First-principles data

| Crystal | Symmetry | System | experiment | Method | Remark | Result |
|---|---|---|---|---|---|---|
| MgZn2O3 | Imm2, #44 | - | MgZn2O3 (alloy, P63mc): band gap = 3.99 eV (film, optical transmission) | r2SCANh | - | calculated E_gap 2.89 eV |
| CdZn3O4 | P3m1 | (11-20) surface | - | the study of adsorption in HSE06 (starting from r2SCAN's structures) | at this coverage | DFT-HSE06 adsorption energy of atomic hydrogen -0.30 eV |
| CaNiPd3O8(0001) slab | R-3m, #166 | - | - | DFT (r2SCAN) | - | surface energy σ 0.76 J/m^2 |
| Li5SbO5 | C2/m, #12 | - | - | DFT (r2SCAN) | - | net spin moment 0.00 μB per atom |